PBE0@PBE gives InGa$_7$Se$_7$S (P3m1, trigonal) (-1% uniaxial strain along [11-20]) a calculated band gap of 2.2 eV. HSE06@PBE gives stishovite (SiO2) (P42/mnm) (+1.2% uniaxial strain along [110]) a calculated band gap of 7.0 eV. As measured, unstrained SiO2 (P42/mnm) has an optical gap of 8.75 eV (single crystal, 290 K, optical absorption threshold). MACE-MPA-0 (machine-learned potential) gives CuAl (Pm$\bar{3}$m, cubic) a volume of 13 Å³/atom. Experimentally, CuAl (C2/m) has a volume of 14.03 Å³/atom (diffraction). GGA-PBE predicts that NbTi3O8 (C2/m) (+2.4% biaxial strain in the (001) plane, other dimensions held) (remark: doubtful: the average over energy may be far from the value at the Fermi level itself, and can even change the other way) has a density of states within about 0.4 eV of the Fermi level of 0.362 states/eV per atom and a spin polarisation near the Fermi level of 40.97 %. GGA-PBEsol gives Si$_2$CSn (Pmm2, orthorhombic) (at 6 GPa) a density of states within about 0.2 eV of the Fermi level of 0.242 states/eV per atom and a mean Fermi velocity of 8.830 10⁵ m/s. MACE-MPA-0 (machine-learned potential) predicts that LaThRu$_6$B$_4$ (P6/mmm, hexagonal) (-2% biaxial strain in the (10-10) plane) has an energy relative to the unstrained cell of 11.67 meV/atom and a mean in-plane stress, positive in tension of -6.930 GPa. PBE+D3(BJ) gives Ga2TeSe (P-6m2) (at 2 GPa) a change in volume of -5.641 %. PBE+D3(BJ) gives AlB$_3$N$_4$ (Pmm2, orthorhombic) a volume of 10 Å³/atom.